As measured, unstrained Ba5Ta4O15 (P-3m1) has a volume of 14.29 Å³/atom (298 K, diffraction). According to DFT (r2SCAN), Ba₅Ta₄O₁₅ in P3̄m1 (-0.8% uniaxial deformation along [11̄00]) has an average volume per atom of 14 Å^3/atom. At the DFT-PBEsol level, Zr3In2Zn in P4/mmm shows an average volume per atom of 20 Å^3/atom.